DFT results

[DFT (r2SCAN)] Hf₅As₄ (P6₃/mcm): net magnetic moment = 0.00 μB/atom
[DFT (r2SCAN)] KTiON (Pbca), neutral Ti vacancy defect: change of the net moment by a vacancy = 2 μB
[DFT (r2SCAN)] hexagonal InGaO3 (P63/mmc), (10-10) surface: surface energy = 1.16 J/m2
[DFT (r2SCAN)] Zr₅C₄O (R-3m): density = 6.67 g/cm³, energy above competing phases = 49 meV/atom, cohesive energy = 7.56 eV/atom, states at Fermi level = 0.30 per eV per atom
[DFT (r2SCAN)] Cu₂Ti₃O₇ (P2₁/c), (001)-oriented surface: adsorption energy of CO on a metal or metalloid ion = -1.37 eV
[DFT (r2SCAN)] Aurivillius-phase Bi₂W₂O₉ (Pbcn): shear modulus = 52 GPa, Young's modulus = 125 GPa
[DFT (r2SCAN)] Ca3LaH9 (Cm): calculated band gap = 1.32 eV
[r²SCAN+U] BaLa₂NiO₅ (P-42₁m): volume = 15.4 Å³/atom
[DFT (r2SCAN)] Fe₆CoAl (P4/mmm): calculated band gap = 0.00 eV
[r²SCAN+rVV10] Ba₆Sn₇S₂₀ (C2/c): volume = 27.4 Å³/atom; vs experimental value: volume 27.28 Å³/atom (293 K, diffraction)
[DFT (r2SCAN)] Ba16TiOsW6O40 (Cm), (001) surface (remark: may be polar): surface energy = 0.57 J/m2
[DFT (r2SCAN)] ScWO₄Cl (P4/nmm): formation energy = -2.73 eV/atom
[DFT (PBEsol)] TiPtGa (P6₃/mmc): volume = 14.9 Å³/atom
[DFT (r2SCAN)] Sc2Hf3N6 (C2/m), (131) surface: surface energy = 1.34 J/m2
[DFT (r2SCAN)] Hf₂Sn₂C (P-3m1) (remark: the magnetic order is undecided): largest atomic moment = 0.06 μB, magnetisation = 0.04 T, size of the spin polarisation at Fermi level = 35 %, lead of parallel spins over the best other order = 1.6 meV per magnetic atom
[DFT (r2SCAN)] Mg₁₃Ti₃O₁₄ (Pm-3m), neutral Ti vacancy defect, titanium-rich environment: formation energy = 1.12 eV